Within r²SCAN, Ba2CdAs2 in Cmc2_1 is found to have a cell volume per atom of 32.9 Å³/atom. Experimentally, Ba2CdAs2 (Cmc21) has a volume of 32.18 Å³/atom (150 K, diffraction). Within r2SCAN+D4, CuGa2O3(OH) in P2_1/c is found to have a cell volume per atom of 9.7 Å³/atom.